First-principles data

With r2SCAN+U, we obtain for trigonal Cu$_{4}$FeGaRh$_{4}$O$_{11}$ [P3m1] a density of 6.64 g/cm³ and an energy above competing phases of 35 meV/atom. Calculations on monoclinic NbFe$_{4}$Ru$_{2}$Al$_{5}$ [P2/m] with r2SCAN meta-GGA yield a largest atomic moment of 2.10 μB, a magnetisation of 0.00 T, a size of the spin polarisation at Fermi level of 0.00 % and a lead of parallel spins over the best other order of -25 meV per magnetic atom. With r2SCAN meta-GGA, we obtain for trigonal NaGa$_{3}$Si$_{2}$N$_{6}$ [P31m] a volume of 10.9 Å³/atom. With r2SCAN meta-GGA, we obtain for Pd8Sb [I4/mmm] a net moment of 0.00 μB/atom. With r2SCAN meta-GGA, we obtain for monoclinic zinc aluminum sulfide [P2$_{1}$] a net moment of 0.00 μB/atom. With r2SCAN meta-GGA, we obtain for monoclinic Ta$_{3}$Fe$_{2}$Si [C2/m] (remark: the magnetic order is undecided) a net moment of 0.06 μB/atom. With r2SCAN meta-GGA, we obtain for Sc4Mg3Ag3 [P4/nmm] a density of 4.58 g/cm³, an energy above competing phases of 9 meV/atom and a states at Fermi level of 0.72 per eV per atom. With r2SCAN meta-GGA, we obtain for orthorhombic Hf$_{2}$FeAl$_{3}$ [Pmna] a largest atomic moment of 2.34 μB, a magnetisation of 0.00 T, a size of the spin polarisation at Fermi level of 0.00 % and a lead of parallel spins over the best other order of -109 meV per magnetic atom. With an optimally tuned hybrid (PBE-based, with a spin-orbit correction), we obtain for trigonal AlGeSe [P-3m1] a computed excess of the least direct gap over the band gap, by the optimally tuned hybrid of 0.24 eV. With r2SCAN+U+rVV10, we obtain for Ni2Mo3Cl14 [P1] a bulk modulus of 21 GPa. Calculations on orthorhombic CsRbZnSn [Ama2] with HSE06 hybrid DFT yield a computed band gap of 1.02 eV. With DFT (PBEsol), we obtain for Ti5MoAl2 [P-4m2] a density of 5.09 g/cm³, an energy above competing phases of 82 meV/atom and a states at Fermi level of 1.71 per eV per atom. Calculations on orthorhombic LiBC$_{7}$ [Pnma] with r2SCAN meta-GGA yield a volume of 9.1 Å³/atom. Calculations on orthorhombic Sc$_{6}$Ge [Pbcm] with r2SCAN meta-GGA yield a largest atomic moment of 0.59 μB, a magnetisation of 0.00 T, a size of the spin polarisation at Fermi level of 0.00 % and a lead of parallel spins over the best other order of -11 meV per magnetic atom. Calculations on KAlTe2 [I-42d] with r2SCAN meta-GGA yield an energy of formation of -0.93 eV/atom. Calculations on Ca3Y2Sb4 [I4/mmm] with r2SCAN meta-GGA yield a density of 4.24 g/cm³, an energy above competing phases of 226 meV/atom, a cohesive energy of 3.83 eV/atom and a states at Fermi level of 0.34 per eV per atom. With a study of an altermagnet's splitting in HSE06 (with r2SCAN+U's k-mesh correction), we obtain for FeTaO4 [I41md] (remark: from a coarse k-mesh) a mean altermagnetic splitting in HSE06 of 0.119 eV. With r2SCAN meta-GGA, we obtain for tetragonal Mn$_{3}$Al$_{5}$ [I-42d] a largest atomic moment of 3.38 μB, a magnetisation of 0.00 T, a size of the spin polarisation at Fermi level of 0.00 % and a lead of parallel spins over the best other order of -21 meV per magnetic atom. Calculations on tetragonal Co$_{4}$PdS$_{5}$ [I-4] with DFT (PBEsol) yield an energy of formation of -0.42 eV/atom. Calculations on monoclinic PdGeSb$_{2}$S$_{6}$ [C2/m] with r2SCAN+rVV10 yield an energy of formation of -0.31 eV/atom. With r2SCAN meta-GGA, we obtain for the (101) surface of monoclinic K$_{2}$Ba$_{3}$Fe$_{8}$Co$_{2}$As$_{10}$ [C2/m] an ionization energy of 3.75 eV. Calculations on monoclinic lanthanum yttriate [Cm] with r2SCAN meta-GGA yield a density of 5.96 g/cm³, an energy above competing phases of 30 meV/atom and a cohesive energy of 7.06 eV/atom. With r2SCAN+U, we obtain for orthorhombic Sr$_{2}$NiO$_{3}$ [Immm] a density of 5.53 g/cm³. With r2SCAN meta-GGA, we obtain for the (11-20) surface of ZnGaAsPo [P3m1] an ionization energy of 4.78 eV. With r2SCAN meta-GGA, we obtain for tetragonal Y$_{2}$NiBC$_{2}$ [P4/nmm] a net moment of 0.00 μB/atom. With r2SCAN meta-GGA, we obtain for rhombohedral LiAl(CO$_{3}$)$_{2}$ [R-3] an energy of formation of -2.10 eV/atom. Calculations on monoclinic antimony dioxide [C2] with r2SCAN meta-GGA yield a volume of 15.4 Å³/atom. Experimentally, SbO2 (Pna21) has a volume of 12.81 Å³/atom (diffraction). With r2SCAN meta-GGA, we obtain for tetragonal CsV$_{2}$CTe$_{2}$ [P4/mmm] a volume of 24.9 Å³/atom. Calculations on triclinic InWO$_{3}$ [P-1] with r2SCAN meta-GGA yield an energy of formation of -1.88 eV/atom. Calculations on CuHfF2 [I-4] with r2SCAN meta-GGA yield an energy of formation of -2.51 eV/atom. With HSE06 hybrid DFT, we obtain for rhombohedral CaAc$_{2}$AgAs$_{3}$ [R3m] a computed least direct gap of 1.54 eV. With r2SCAN meta-GGA, we obtain for hexagonal Cr$_{3}$VS$_{8}$ [P6$_{3}$/mmc] a bulk modulus of 31 GPa.